compound  space group  observed  functional  net moment [μB per atom]
AgCrSe$_{2}$ (silver chromium diselenide)  R$\bar{3}$m, rhombohedral  AgCrSe2 (hexagonal delafossite-type, polar R3m): saturation moment per atom = 0.7 μB (single crystal, in a saturating field, pulsed-field magnetization)  r²SCAN  0.00
ZrTi5Pd6  Cmmm  -  r²SCAN  0.02
NpRbS$_{2}$  R$\bar{3}$m, rhombohedral  -  r2SCAN+rVV10  1.00
RuNiLaBaO$_{6}$  I$\bar{4}$, tetragonal  -  r2SCAN+U  0.00
CuPt$_{2}$Ni$_{2}$  Immm, orthorhombic  -  r²SCAN  0.43
Pt$_{2}$MnHf$_{8}$  C2/m, monoclinic  -  r²SCAN  0.00
InPd$_{8}$Mn$_{2}$  C2/m, monoclinic  -  r²SCAN  0.00
Ce$_{7}$BBr$_{12}$  R$\bar{3}$, rhombohedral  -  r2SCAN+U  0.00
Mg2ZrPd3  P4/mmm  -  r²SCAN  0.00
ZnIrCoV  F$\bar{4}$3m, cubic  -  r²SCAN  0.00
HfFe4B4  P42/nmc  -  r²SCAN  0.00
PbPdPu  P6$_{3}$/mmc, hexagonal  -  r²SCAN  0.00